First-principles data

With AM05, we obtain for Mg2AlNbO6 (R3) (R3 order with 23% unlike pairs) a calculated band gap Eg of 3.60 eV.
Calculations on trigonal MoHfCl6 (P312) (under an applied pressure of 3 GPa) with vdW-DF-C09 yield a calculated band gap Eg of 0.00 eV.
Experiment gives unstrained MgTe (β, wurtzite, P63mc) a band gap of 3.49 eV (direct). With r²SCAN+D3(BJ), we obtain for wurtzite MgTe (P63mc) (+2.4% biaxial strain in the (0001) plane, other dimensions held) a calculated band gap Eg of 2.93 eV.
Calculations on ZrTi2O (Cmmm) (+3.6% shear strain between [001] and [100]) with TPSS yield a calculated band gap Eg of 0.00 eV.
With AM05, we obtain for ZrMoN2 (P-3m1) (at 7.5 GPa) a calculated band gap Eg of 0.00 eV.
With HSE06@PBE, we obtain for rhombohedral Rb2SeCl3I3 (R3m) a calculated band gap Eg of 2.16 eV.
Calculations on cubic Sn2LaNaO6 (Fm-3m) (under an applied pressure of 7.5 GPa) with r²SCAN0 yield a calculated band gap Eg of 5.35 eV.
Calculations on trigonal ZrTi2CN2 (P3m1) (under uniaxial strain of +2% in the [1-100] direction) with DFT-PBEsol yield a calculated band gap Eg of 0.00 eV.
Calculations on trigonal GeSi2 (P3m1) (biaxial ε∥ = -2.4%, (11-20) plane) with DFT-HSE06 yield a calculated band gap Eg of 0.61 eV.
With revTPSS, we obtain for a 2D sheet of ordered GaSe0.5S0.5 (uniaxial Δa/a0 = +2%, with a the shortest lattice vector) a calculated band gap Eg of 2.03 eV.
Calculations on monoclinic ordered Hf0.25Ti0.75O2 (Cm) (under +3.6% shear between [001] and [010]) with DFT-r2SCAN yield a calculated band gap Eg of 3.26 eV.
With DFT-PBEsol, we obtain for monoclinic CoFeB2 (P2_1/m) a calculated band gap Eg of 0.00 eV.
Calculations on orthorhombic ordered Hf0.5Zr0.5O2 (Cmmm) ([001] axis strained by +3%, remaining dimensions unchanged) with HSE06@PBE yield a calculated band gap Eg of 5.48 eV.
Calculations on Cs3CdBr5 (I4/mcm) with DFT-r2SCAN yield a calculated band gap Eg of 3.65 eV.
As measured, MoSSe (P3m1) has a band gap of 1.96 eV (film, 1 layer, 13 K, scanning tunnelling spectroscopy). With PBE0@PBE, we obtain for bulk Janus 3R-MoSSe a calculated band gap Eg of 1.77 eV.
With PBEsol+D3(BJ), we obtain for tetragonal BiBaO2Br (I4mm) (under uniaxial strain of -2% in the [110] direction) a calculated band gap Eg of 1.54 eV.
Calculations on tetragonal TaInAg2O5 (P4mm) (under an applied pressure of 15 GPa) with revPBE yield a calculated band gap Eg of 0.00 eV.
In the lab, unstrained NbNaO3 (perovskite, Pbcm) shows a band gap of 3.3 eV. Calculations on rhombohedral NbNaO3 (R3m) (biaxial ε∥ = +0.75%, (0001) plane) with DFT-HSE06 yield a calculated band gap Eg of 3.82 eV.
Measurements on InSb0.5As0.5 (alloy, zinc blende, F-43m) find a band gap of 0.11 eV (film, 5 K, magneto-infrared transmission). With DFT-HSE06, we obtain for tetragonal ordered InSb0.5As0.5 (P-4m2) a calculated band gap Eg of 0.00 eV.
Calculations on tetragonal Ru3Sr2BaO9 (P4/mmm) with DFT-PBEsol yield a calculated band gap Eg of 0.00 eV.
Experimentally, SiO2 (hexagonal, P3121) has a band gap of 8.9 eV (direct). With HSE06@PBE, we obtain for cubic SiO2 (P2_13) a calculated band gap Eg of 7.41 eV.
With DFT-PBEsol, we obtain for monoclinic Co4ZrCaSi4 (C2/m) (under uniaxial strain of -2.25% in the [010] direction) a calculated band gap Eg of 0.00 eV.
Calculations on trigonal AlYIn2N4 (P3m1) with GW (G₀W₀@PBE) yield a calculated band gap Eg of 1.21 eV.
Calculations on rhombohedral Ag2Li7N3 (R-3m) (under +3.6% shear between [1-100] and [0001]) with PBE0@PBE yield a calculated band gap Eg of 2.19 eV.